Simulation summary

With GW (G0W0 from PBE), we obtain for InAl2P2As (#119) (+3% biaxial strain in the (001) plane) a calculated band gap of 1.93 eV.
Calculations on MgCN2 (#166) with r²SCAN yield a calculated band gap of 4.25 eV.
With PBEsol+SOC, we obtain for half-Heusler HfNiSn a calculated band gap of 0.35 eV. In experiments on HfNiSn (F-43m), the band gap is 0.22 eV (half-Heusler, approximate, undoped).
With SCAN, we obtain for hcp Ru (#194) (at 1.5 GPa) a calculated band gap of 0.00 eV. Experiment gives Ru (hexagonal, P63/mmc) at ambient pressure a band gap of 0 eV (a metal, no gap).
Calculations on wurtzite ZnO (#186) (-1% uniaxial strain along [0001]) with HSE06@PBE yield a calculated band gap of 2.60 eV. Experimentally, unstrained ZnO (wurtzite, P63mc) has a band gap of 3.4 eV (300 K).
Calculations on 6H-SiC (#186) with GGA-PBE yield a calculated band gap of 2.02 eV. In the lab, SiC (P63mc) shows a band gap of 2.9 eV (6H, 300 K, indirect).
Calculations on TaIr2Al (#123) with LDA yield a calculated band gap of 0.00 eV.
Calculations on zinc-blende ZnS (#216) (-1% biaxial strain in the (001) plane) with GLLB-SC yield a calculated band gap of 3.77 eV. When unstrained ZnS (β, F-43m) is measured, the band gap is 3.54 eV (300 K).
With GW (G0W0 from PBE), we obtain for rock-salt SrO (#225) (at 3 GPa) a calculated band gap of 4.92 eV. Measurements on SrO (Fm-3m) at ambient pressure find a band gap of 5.8 eV.
Calculations on Be5Pd (#216) with GGA-PBEsol yield a calculated band gap of 0.00 eV.
With r²SCAN+D3(BJ), we obtain for c-BN a calculated band gap of 5.02 eV. When it is measured, the band gap is 6.1 eV (cubic).
With GGA-PBE, we obtain for HfZrSi2O8 (#119) a calculated band gap of 4.68 eV.
Calculations on CaZn2As2 (#164) (on the lattice of CaZn2Sb2) with GGA-PBE yield a calculated band gap of 0.00 eV.
With PBE0, we obtain for YInN2 (#115) a calculated band gap of 2.25 eV.
Calculations on zinc-blende AlP (F-43m) (-4.5% biaxial strain in the (001) plane, other dimensions held) with GW (G0W0 from PBE) yield a calculated band gap of 1.96 eV. Measurements on unstrained AlP (zincblende, F-43m) find a band gap of 2.45 eV (298 K, indirect).
With r²SCAN+D3(BJ), we obtain for MgZn2O3 (I4/mmm) a calculated band gap of 2.25 eV. When MgZn2O3 (alloy, P63mc) is measured, the band gap is 3.99 eV (film, optical transmission).
With LDA, we obtain for KZnAs (#194) a calculated band gap of 0.48 eV.
With LDA, we obtain for cubic BAs (#216) (at 6 GPa) a calculated band gap of 1.16 eV. As measured, BAs (F-43m) at ambient pressure has a band gap of 1.8 eV (approximate value).
With HSE06@PBE, we obtain for LiBO2 (I-42d) (+1.5% biaxial strain in the (001) plane, other dimensions held) a calculated band gap of 9.19 eV. As measured, unstrained LiBO2 (P21/c) has an optical gap of 7.56 eV (vacuum-UV transmission cutoff).
With HSE06@PBE, we obtain for defect chalcopyrite ZnAl2Te4 a calculated band gap of 2.23 eV.
Calculations on AlB2P2As (#119) with GGA-PBEsol yield a calculated band gap of 0.45 eV.
Calculations on Li8Se3S (#221) with r²SCAN+rVV10 yield a calculated band gap of 3.39 eV.
With HSE06, we obtain for wurtzite ZnTe (#186) (+0.8% uniaxial strain along [0001]) a calculated band gap of 2.27 eV. As measured, ZnTe (P63mc) has a band gap of 2.3 eV (nanostructure, micro-photoluminescence of single nanowires at room temperature).
Calculations on L12 Ag3Mg with WC yield a calculated band gap of 0.00 eV.
With HSEsol, we obtain for MgZnSe2 (#166) a calculated band gap of 1.16 eV.
With LDA, we obtain for zinc-blende InP (F-43m) (+0.75% uniaxial strain along [001]) a calculated band gap of 0.57 eV. In the lab, unstrained InP (F-43m) shows a band gap of 1.35 eV (300 K).
Calculations on ScAl2N3 (#119) with GGA-PBE yield a calculated band gap of 2.42 eV.
With HSE06, we obtain for rock-salt RbH (#225) a calculated band gap of 3.59 eV. In experiments on it, the band gap is 4.91 eV (powder, optical transmission).
With optB88-vdW, we obtain for cubic Laves phase LaAl2 a calculated band gap of 0.00 eV. Measurements on LaAl2 (Fd-3m) find a band gap of 0 eV (a metal, no gap).
With r²SCAN+rVV10, we obtain for fcc Rh a calculated band gap of 0.00 eV. In the lab, it shows a band gap of 0 eV (a metal, no gap).
With GGA-PBEsol, we obtain for rock-salt ScS (#225) a calculated band gap of 0.00 eV. As measured, it has a band gap of 0 eV (metallic, no gap).
With GW (G0W0 from PBE), we obtain for GeS (#160) (remark: doubtful: the step to a band edge, which was taken from another method's bands, may not hold here) a calculated band gap of 0.20 eV. As measured, GeS (Pnma) has a band gap of 1.8 eV (300 K).